Computed values

1. M'-YTaO4 [P2/c]: PBEsol average volume per atom 12.1 Å3/atom; vs lab value: volume = 12.21 Å³/atom (diffraction)
2. monoclinic Sn$_2$GeSe$_6$ [C2/m, No. 12], +1.2% biaxial strain in the (001) plane: CHGNet 0.3.0+D3(BJ) (machine-learned potential) average volume per atom 23.9 Å3/atom
3. orthorhombic Co$_2$Al$_{13}$Cd [Amm2, No. 38], -0.5% biaxial strain in the (001) plane: CHGNet 0.3.0 (machine-learned potential) (remark: doubtful: it relaxed to a cell whose proportions differ from the given one's by over 8%) average volume per atom 16.9 Å3/atom
4. orthorhombic Ti$_3$Mn$_3$InAs [Amm2, No. 38]: PET-OMat-S (machine-learned potential) average volume per atom 15.4 Å3/atom
5. orthorhombic HgAsNI$_2$ [Amm2, No. 38]: rev-vdW-DF2 average volume per atom 32.0 Å3/atom
6. trigonal InGaS$_2$ [P-3m1, No. 164]: PBE+D3(BJ) average volume per atom 23.8 Å3/atom
7. cubic Ba$_2$TiSnO$_6$ [Fm-3m, No. 225]: RPBE average volume per atom 14.2 Å3/atom
8. trigonal C$_5$Si$_3$ [P3m1, No. 156], at 2 GPa: PBE average volume per atom 9.1 Å3/atom
9. rhombohedral Ba$_2$N [R-3m, No. 166], at 0.5 GPa: PET-OMAD-S (machine-learned potential) average volume per atom 31.7 Å3/atom; vs lab value: Ba2N (R-3m) at ambient pressure: volume = 35.03 Å³/atom (293 K, diffraction)
10. ZrCrN2 [P4/mmm]: PBEsol average volume per atom 10.5 Å3/atom
11. orthorhombic CaSe$_3$ [Pmm2, No. 25]: PBE+D3(BJ) average volume per atom 25.4 Å3/atom
12. chalcopyrite LiGaTe$_2$ [I-42d, No. 122]: PBE average volume per atom 30.7 Å3/atom
13. Al2CoCu [P4/mmm], +2.4% uniaxial strain along [110]: PBEsol average volume per atom 12.2 Å3/atom
14. tetragonal PbCaZr$_2$O$_6$ [P4/mmm, No. 123]: MACE-MPA-0 (machine-learned potential) average volume per atom 14.6 Å3/atom
15. monoclinic TiSiS$_4$ [P2, No. 3]: PBE average volume per atom 31.5 Å3/atom
16. tetragonal In$_3$GaSe$_4$ [I422, No. 97]: PET-MAD-S 1.6 (machine-learned potential) average volume per atom 27.2 Å3/atom
17. tetragonal Zr$_2$CrB$_2$ [P4/mbm, No. 127], no spin: PBE average volume per atom 13.1 Å3/atom
18. orthorhombic Cu$_6$AlGe [Pmm2, No. 25]: SevenNet-l3i5 (machine-learned potential) average volume per atom 12.6 Å3/atom
19. cubic AgCu$_2$Pt [F-43m, No. 216], at 6 GPa: WC average volume per atom 13.6 Å3/atom
20. trigonal InGaBP$_3$ [P3m1, No. 156]: PET-OMAD-S (machine-learned potential) average volume per atom 18.7 Å3/atom
21. orthorhombic MoSiO$_4$ [Cmmm, No. 65]: PBE average volume per atom 9.6 Å3/atom
22. La2IrIn8 [P4/mmm], +3.6% biaxial strain in the (001) plane: r2SCAN average volume per atom 26.4 Å3/atom; vs lab value: unstrained La2IrIn8 (P4/mmm): volume = 24.79 Å³/atom (293 K, diffraction)
23. monoclinic NaFeO$_2$ [C2/m, No. 12], +0.75% biaxial strain in the (001) plane: PBE average volume per atom 11.0 Å3/atom; vs lab value: unstrained NaFeO2 (Pna21): volume = 13.60 Å³/atom (diffraction)
24. orthorhombic CeNO$_4$ [Cmcm, No. 63]: PBE average volume per atom 17.0 Å3/atom